Calculated properties

compound; symmetry; system; method; result; measured
As4Se3S3; Cm; temperature: 300, doping: 20; scattering in proportion to the density of states in r2SCAN with spin-orbit coupling; "Seebeck coefficient at 300 K and an electron concentration of 10²⁰ cm⁻³ with a scattering rate proportional to the density of states -48 μV/K; S (p = 10²⁰ cm⁻³, T = 300 K, τ⁻¹ ∝ DOS) 69 μV/K"; -
Ni3Pd; No. 129; -; DFT (r2SCAN); bulk modulus K 205 GPa; -
AgAuZn2; No. 225; (331) facet; DFT (r2SCAN); work function Φ 4.5 eV; -
kappa-aluminum oxide; -; -; hybrid DFT (HSE06); computed minimum direct energy gap 7.00 eV; Al2O3 (R-3c): band gap 8.8 eV
CsBa4O4; No. 63; -; r2SCAN+rVV10; formation energy from the elements -2.4 eV per atom; -
Cs2HgSnSe4; No. 13; -; r2SCAN+rVV10; "weighted surface energy of the Wulff shape 0.21 J/m²; relative area of the most exposed facet family in the Wulff construction 41 %; degree of flatness of the equilibrium particle shape 1.16; elongation of the Wulff polyhedron 2.25; Wulff shape sphericity Ψ 0.81; formation energy of a 5 nm nanoparticle -0.805 eV per atom"; -
Y2TeO6; No. 136; -; hybrid DFT (HSE06); net magnetization 0.0 μB/atom; -
double perovskite LiBa2IO6; -; -; DFT (r2SCAN); cell volume per atom 14 Å³ per atom; -
CaYPt; No. 62; -; DFT (r2SCAN); "volumetric mass density 6.88 g/cm3; decomposition energy ΔEd (compound minus competing phases) 10 meV atom⁻¹; cohesion energy 4.88 eV per atom; density of states at the Fermi energy 0.84 per eV per atom"; -
selenium(IV) oxide (SeO2); No. 92; -; r2SCAN+rVV10; cell volume per atom 14 Å³ per atom; SeO2 (P42/mbc): volume 14.75 Å³/atom (286 K, diffraction)
CuHf3V8O24; No. 2; -; hybrid DFT (HSE06); "site magnetic moment (max.) 0.74 Bohr magnetons; Js 0.07 T; energy of the lowest non-ferromagnetic order relative to the ferromagnetic state -13 meV per magnetic atom"; -
SrAs2O6; No. 162; -; DFT (r2SCAN); high-frequency dielectric constant ε∞ (r2SCAN) 3.26; -
Nb4Re; No. 87; -; DFT (r2SCAN); cell volume per atom 17 Å³ per atom; -
Ba4Zn2O; No. 139; -; DFT (r2SCAN); "rigidity modulus 12 GPa; Young's modulus (Y) 32 GPa"; -
KNb2CS2; No. 166; -; DFT (r2SCAN); computed VBM–CBM gap 0.0 eV; -
CsRbCd2Cl6; No. 31; (010) facet; r2SCAN+rVV10; E_surf 0.3 J/m²; -
hexagonal magnesium diboride; -; -; DFT (r2SCAN); net magnetization 0.0 μB/atom; -
Ba8Y4Cu12O25; No. 47; -; DFT (r2SCAN); formation energy from the elements -2.1 eV per atom; -
NaLa2Zr2Ta3S10; Cm; -; DFT (r2SCAN); bulk modulus K 94 GPa; -
Na6O(SO4)2; No. 225; -; r2SCAN+rVV10; "STH binding energy 0.86 eV; ε_STH − ε_VBM 1.81 eV"; -
Ca3Pb4Se7; No. 146; -; r2SCAN+rVV10, without spin-orbit coupling, averaged at 300 K, over all directions; average hole effective mass 0.54 m_0; -
CuBS2; Pca21; -; r2SCAN+rVV10; "volumetric mass density 4.12 g/cm3; decomposition energy ΔEd (compound minus competing phases) -20 meV atom⁻¹; cohesion energy 4.61 eV per atom"; -
NaPd5; No. 191; (11-20) facet; DFT (r2SCAN); E_surf 1.3 J/m²; -
zinc metasilicate (ZnSiO3); No. 67; (010) facet; DFT (r2SCAN); ionisation energy 7.4 eV; -
gallium vanadate (GaVO4); No. 2; -; DFT (r2SCAN); "rigidity modulus 49 GPa; Young's modulus (Y) 128 GPa"; -
BiMg2Te2; No. 164; -; r2SCAN+rVV10; cell volume per atom 34 Å³ per atom; -
ThFe4P2; No. 136; -; DFT (r2SCAN); computed VBM–CBM gap 0.0 eV; -
PtCu7; No. 225; -; DFT (r2SCAN); bulk modulus K 178 GPa; -
Li24BeZn7P4; No. 156; (20-21) facet; DFT (r2SCAN); E_surf 0.7 J/m²; -
ZnBeTe2; No. 122; -; r2SCAN+rVV10; "volumetric mass density 5.46 g/cm3; decomposition energy ΔEd (compound minus competing phases) 6 meV atom⁻¹; cohesion energy 3.14 eV per atom"; -
Au2AlO2; No. 164; (0001) facet; learned potential, on a structure that it relaxed and DFT didn't; E_ads of CO (MLIP energy and geometry, no DFT relaxation) -0.58 eV; -
Ir19Al16Si26; C2; -; DFT (r2SCAN); formation energy from the elements -0.6 eV per atom; -